Calculated properties

r2SCAN predicts that Sc6TeSe in Amm2 (+1% biaxial strain in the (001) plane) has a lattice parameter a of 8.839 Å, a cell parameter along the b axis of 3.722 Å, a c lattice constant of 11.09 Å, a density ρ of 4.336 g/cm3, a mean NN distance of 2.859 Å and a shortest Sc–X distance (X in the first shell) of 2.789 Å.
r2SCAN gives wurtzite-stannite ZnCu2GeS4 in #31 (+1.6% uniaxial strain along [010]) a lattice parameter a of 7.369 Å, a cell parameter along the b axis of 6.583 Å, a c lattice constant of 6.151 Å, a density ρ of 4.378 g/cm3, a mean NN distance of 2.268 Å and a shortest Cu–X distance (X in the first shell) of 2.279 Å. In experiments on ZnCu2GeS4 (Pmn21), a = 7.509, b = 6.479, c = 6.192 Å (powder, on the paper's own axes). In experiments on unstrained ZnCu2GeS4 (orthorhombic, Pmn21), the density is 4.34 g/cm³ (experimental density).
r2SCAN predicts that ordered NiGe$_{0.4}$Si$_{0.6}$ in P2/m (at 4.5 GPa) has a lattice parameter a of 6.107 Å, a cell parameter along the b axis of 2.612 Å, a c lattice constant of 7.379 Å, a density ρ of 7.382 g/cm3, a mean NN distance of 2.375 Å and a mean distance between the nickel site and the 12 closest atoms of 2.562 Å.
r2SCAN predicts that Pd2TeSeS2 in P1 (-1% biaxial strain in the (001) plane) has a lattice parameter a of 8.107 Å, a cell parameter along the b axis of 8.110 Å, a c lattice constant of 10.12 Å, a density ρ of 5.820 g/cm3, a mean NN distance of 2.326 Å and a shortest Te–X distance (X in the first shell) of 2.429 Å.
r2SCAN+D3(BJ) predicts that C$_6$H$_3$I$_2$NO$_3$ in P$\bar{1}$ has a lattice parameter a of 7.935 Å, a cell parameter along the b axis of 8.057 Å, a c lattice constant of 8.100 Å, a density ρ of 3.006 g/cm3 and a mean NN distance of 1.308 Å. Experimentally, C6H3I2NO3 (P-1) has a = 7.975, b = 8.095, c = 8.139 Å (single crystal, 120 K, single-crystal X-ray diffraction, on the paper's own axes).
r2SCAN gives intermetallic Ta$_7$Pt$_6$ in R$\bar{3}$m a lattice parameter a of 5.216 Å, a c lattice constant of 27.70 Å, a density ρ of 18.60 g/cm3, a mean NN distance of 2.678 Å, a shortest Pt–X distance (X in the first shell) of 2.574 Å and a maximum distance from Pt to its first-shell neighbors of 3.170 Å.
r2SCAN predicts that Sn$_4$CSi$_3$ in Amm2 (+1% biaxial strain in the (001) plane) has a lattice parameter a of 4.111 Å, a cell parameter along the b axis of 8.311 Å, a c lattice constant of 11.50 Å, a density ρ of 4.829 g/cm3, a mean NN distance of 2.329 Å and a shortest C–X distance (X in the first shell) of 2.251 Å.
rVV10 gives C$_5$H$_7$N$_{11}$O$_6$ in P$\bar{1}$ (at 2 GPa) a lattice parameter a of 6.426 Å, a cell parameter along the b axis of 7.064 Å, a c lattice constant of 11.80 Å, a density ρ of 2.017 g/cm3, a mean NN distance of 1.186 Å and a shortest H–X distance (X in the first shell) of 1.024 Å. As measured, C5H7N11O6 (P-1) has a = 6.843, b = 7.191, c = 12.012 Å (single crystal, 150 K, single-crystal X-ray diffraction, on the paper's own axes).
r2SCAN gives iridium nickel silicide (IrNiSi$_4$) in R$\bar{3}$m (+1.6% uniaxial strain along [0001]) a lattice parameter a of 3.896 Å, a c lattice constant of 19.53 Å, a density ρ of 7.050 g/cm3, a mean NN distance of 2.370 Å, a shortest Si–X distance (X in the first shell) of 2.344 Å and a maximum distance from Si to its first-shell neighbors of 2.739 Å.
PBEsol predicts that Mn2CoPd9 in P4/mmm has a lattice parameter a of 3.830 Å, a c lattice constant of 11.54 Å, a density ρ of 11.04 g/cm3 and a mean NN distance of 2.695 Å.
HSE06 predicts that Ag4CdHgSn2S4Se4 in P1 (at 2 GPa) has a lattice parameter a of 7.296 Å, a cell parameter along the b axis of 7.328 Å, a c lattice constant of 8.218 Å, a density ρ of 5.800 g/cm3, a mean NN distance of 2.480 Å and a shortest Sn–X distance (X in the first shell) of 2.403 Å.
r2SCAN+rVV10 gives palladium tin selenide (PdSnSe$_3$) in C2/m a lattice parameter a of 15.36 Å, a cell parameter along the b axis of 3.759 Å, a c lattice constant of 9.604 Å, a density ρ of 5.785 g/cm3, a mean NN distance of 2.495 Å and a conventional-cell β of 107.0 °.
r2SCAN predicts that Hf3In2 in R-3m (at 2 GPa) has a lattice parameter a of 4.917 Å, a c lattice constant of 15.21 Å, a density ρ of 11.97 g/cm3, a mean NN distance of 2.945 Å, a shortest In–X distance (X in the first shell) of 2.871 Å and a maximum distance from In to its first-shell neighbors of 3.590 Å.
PBEsol predicts that ordered AlP$_{0.5}$As$_{0.5}$ in Pmn2$_1$ has a lattice parameter a of 3.936 Å, a cell parameter along the b axis of 13.62 Å, a c lattice constant of 6.459 Å, a density ρ of 3.066 g/cm3, a mean NN distance of 2.390 Å and a shortest As–X distance (X in the first shell) of 2.437 Å.
PBEsol gives UNi2P2 in I4/mmm (+1.5% uniaxial strain along [110]) a lattice parameter a of 3.738 Å, a c lattice constant of 9.750 Å, a density ρ of 10.18 g/cm3, a mean NN distance of 2.378 Å, a shortest P–X distance (X in the first shell) of 2.254 Å and a maximum distance from P to its first-shell neighbors of 2.354 Å.
PBEsol gives Zn6SSe2Te3 in Pm (+3% biaxial strain in the (001) plane) a lattice parameter a of 7.319 Å, a cell parameter along the b axis of 4.239 Å, a c lattice constant of 9.857 Å, a density ρ of 5.241 g/cm3, a mean NN distance of 2.476 Å and a shortest Te–X distance (X in the first shell) of 2.596 Å.
r2SCAN gives ScPtCuGa in F-43m a lattice parameter a of 6.265 Å, a density ρ of 10.08 g/cm3 and a mean NN distance of 2.713 Å.
r2SCAN gives Hf$_2$FeIr$_2$NiAl$_2$ in P$\bar{4}$m2 a lattice parameter a of 4.336 Å, a c lattice constant of 6.261 Å, a density ρ of 12.84 g/cm3 and a mean NN distance of 2.669 Å.
r2SCAN+D3(BJ) predicts that titanium vanadium tin sulfide (TiVSn$_2$S$_8$) in P$\bar{3}$m1 has a lattice parameter a of 3.517 Å, a c lattice constant of 23.22 Å, a density ρ of 3.957 g/cm3 and a mean NN distance of 2.481 Å.
r2SCAN predicts that Y2InGaAl3N7 in Cm has a lattice parameter a of 14.58 Å, a cell parameter along the b axis of 3.334 Å, a c lattice constant of 8.109 Å, a density ρ of 4.874 g/cm3, a mean NN distance of 1.971 Å and a conventional-cell β of 110.6 °.
r2SCAN gives Ti5Ir in C2/m a lattice parameter a of 10.12 Å, a cell parameter along the b axis of 3.063 Å, a c lattice constant of 6.668 Å, a density ρ of 7.373 g/cm3, a mean NN distance of 2.682 Å and a conventional-cell β of 109.8 °.
HSE06 predicts that copper gallium tin selenide (CuGaSnSe$_4$) in I$\bar{4}$ has a lattice parameter a of 5.658 Å, a c lattice constant of 11.12 Å, a density ρ of 5.298 g/cm3 and a mean NN distance of 2.449 Å. Measurements on CuGaSnSe4 (tetragonal) find a density of 5.49 g/cm³ (directly measured).
HSE06 gives zinc arsenide (ZnAs$_2$) in Pna2$_1$ a lattice parameter a of 9.742 Å, a cell parameter along the b axis of 5.408 Å, a c lattice constant of 5.367 Å, a density ρ of 5.056 g/cm3 and a mean NN distance of 2.420 Å. Experimentally, ZnAs2 (orthorhombic) has a density of 5.08 g/cm³.
r2SCAN predicts that ordered Mg$_{0.375}$Cd$_{0.25}$Zn$_{0.375}$O in Cm has a lattice parameter a of 22.39 Å, a cell parameter along the b axis of 3.323 Å, a c lattice constant of 5.744 Å, a density ρ of 5.001 g/cm3, a mean NN distance of 1.991 Å and a conventional-cell β of 104.9 °.